r2SCAN+U+rVV10 run on monoclinic RbCaTiBr6 (C2/c, #15) finished: hole mass (at 5° from a) = 5.7 m_e, hole mass (along b) = 15 m_e, hole mass (at 5° from the normal to the ab plane) = 34 m_e
DFT-r2SCAN run on trigonal RaCaOsO6 (P312, #149) finished: hole mass (in the ab plane) = 2.0 m_e, hole mass (along c) = 2.0 m_e
r2SCAN+rVV10 run on trigonal AgTaNbS4 (P3m1, #156) finished: bulk modulus = 67 GPa
r2SCAN+U shifted to the HSE06 gap run on orthorhombic FeGaO3 finished: onset of direct absorption at 1 per μm = 3.94 eV, calculated onset above band gap = 0.29 eV, onset of direct absorption at 10 per μm = 4.08 eV, direct absorption at 589 nm = 0.00 per μm, efficiency of an ideal solar cell 0.5 μm thick by direct absorption = 0.1 %
DFT-r2SCAN run on tetragonal Sr2NiIr3Sn4 (P-4m2, #115) finished: permittivity at 633 nm (ε1) = -5.7, permittivity at 633 nm (ε2) = 13
DFT-r2SCAN run on monoclinic Ba3Zn6Si4TeO20 (C2/m, #12) finished: field gradient Vzz (Si) = 2.96 ×10²¹ V/m², field gradient's asymmetry (Si) = 0.05, field gradient Vzz (Te) = -10.2 ×10²¹ V/m², field gradient's asymmetry (Te) = 0.01
DFT-r2SCAN run on Zr6SbN (R-3) finished: field gradient Vzz (Zr) = 7.54 ×10²¹ V/m², field gradient's asymmetry (Zr) = 0.75, quadrupole coupling size (Zr) = 32.1 MHz, highest NQR line (Zr) = 8.84 MHz, field gradient Vzz (Sb) = 6.62 ×10²¹ V/m², field gradient's asymmetry (Sb) = 0.00
DFT-r2SCAN run on tetragonal MnPt6Zn (P4/mmm, #123) finished: volume = 14.8 Å³ per atom
DFT-r2SCAN run on Ba3Pd2Ga2 (Immm) finished: permittivity at 633 nm (ε1) = -2.9, permittivity at 633 nm (ε2) = 16
DFT-r2SCAN run on tetragonal Ca2Ni3RuP4 (P-4m2, #115) finished: electrons per atom (filled shells, Ni 3d) = 8.9, band centre from the Fermi level (filled shells, Ni 3d) = -2.65 eV, electrons per atom (filled shells, Ru 4d) = 7.5, band centre from the Fermi level (filled shells, Ru 4d) = -3.07 eV, electrons per atom (filled shells, P 3p) = 3.9, band centre from the Fermi level (filled shells, P 3p) = -4.62 eV
r2SCAN+rVV10 run on monoclinic CuGaTiTe3 (P2_1/m, #11) finished: electrons per atom (filled shells, Cu 3d) = 9.8, band centre from the Fermi level (filled shells, Cu 3d) = -3.24 eV, electrons per atom (filled shells, Ga 4s) = 1.8, band centre from the Fermi level (filled shells, Ga 4s) = -4.87 eV, electrons per atom (filled shells, Ga 4p) = 1.3, electrons per atom (filled shells, Ti 3d) = 2.8
DFT-r2SCAN run on hexagonal YTi5 (P-62m, #189) finished: permittivity at 633 nm (ε1) = 3.6, permittivity at 633 nm (ε2) = 28
r2SCAN+U run on trigonal Sr3AlV2O9 (P-3m1, #164) finished: nearest neighbours (V–O) = 1.87 Å, nearest neighbours (Al–O) = 1.91 Å, nearest neighbours (Sr–O) = 2.69 Å
DFT-HSE06 run on SbOF (Pbca) finished: calculated band gap = 4.37 eV
DFT-r2SCAN run on monoclinic LaMg3Ge2 (C2/m, #12) finished: colour CIELAB (L*) = 77, colour CIELAB (a*) = 1, colour CIELAB (b*) = -4, colour CIELAB (C*) = 4
DFT-r2SCAN run on tetragonal Ti2MnAl (P4/mmm, #123) finished: mean Bader basin volume (Ti) = 11.0 Å³, mean Bader basin volume (Mn) = 17.1 Å³, mean Bader basin volume (Al) = 18.9 Å³
DFT-r2SCAN run on hexagonal ScZr6In (P-6m2, #187) finished: electrons per atom (filled shells, Sc 3d) = 1.7, band centre from the Fermi level (filled shells, Sc 3d) = -1.25 eV, electrons per atom (filled shells, Zr 4d) = 3.1, band centre from the Fermi level (filled shells, Zr 4d) = -1.24 eV, electrons per atom (filled shells, In 5s) = 1.1, band centre from the Fermi level (filled shells, In 5s) = -6.06 eV
DFT-r2SCAN run on hexagonal Y2Mg3Cu (P6_3/mmc, #194) finished: mean Bader basin volume (Y) = 22.0 Å³, mean Bader basin volume (Mg) = 13.7 Å³, mean Bader basin volume (Cu) = 41.7 Å³
r2SCAN+rVV10 run on monoclinic Cs3YBi2S6 (C2/m, #12) finished: electron mass (at 3° from a) = 0.40 m_e, electron mass (along b) = 0.45 m_e, electron mass (at 3° from the normal to the ab plane) = 3.4 m_e
r2SCAN shifted to the HSE06 gap run on orthorhombic BaSbF5 (Pbcm, #57) finished: onset of direct absorption at 1 per μm = 6.47 eV, calculated onset above band gap = 0.33 eV, onset of direct absorption at 10 per μm = 6.57 eV, direct absorption at 589 nm = 0.00 per μm, efficiency of an ideal solar cell 0.5 μm thick by direct absorption = 0.0 %
DFT-r2SCAN run on monoclinic Cu2CdSiTe2S2 (C2, #5) finished: quadrupole coupling size (S) = 15.8 MHz, highest NQR line (S) = 8.04 MHz
DFT-r2SCAN run on tetragonal AgCuPO4 (I-4, #82) finished: volume = 12.8 Å³ per atom [experiment: AgCuPO4 (P21/c): volume = 11.65 Å³/atom (293 K, diffraction)]
DFT-r2SCAN run on cubic RhPtCuGa (F-43m, #216) finished: electrons per atom (filled shells, Rh 4d) = 8.5, band centre from the Fermi level (filled shells, Rh 4d) = -2.29 eV, electrons per atom (filled shells, Pt 5d) = 9.1, band centre from the Fermi level (filled shells, Pt 5d) = -3.60 eV, electrons per atom (filled shells, Cu 3d) = 9.7, band centre from the Fermi level (filled shells, Cu 3d) = -2.41 eV
DFT-r2SCAN run on orthorhombic ZrTaRu (Cmcm, #63) finished: shear modulus = 90.0 GPa, Young's modulus = 234 GPa, Poisson ratio = 0.30, density = 11.7 g/cm³, hydrostatic bulk modulus = 195 GPa, universal anisotropy index = 0.15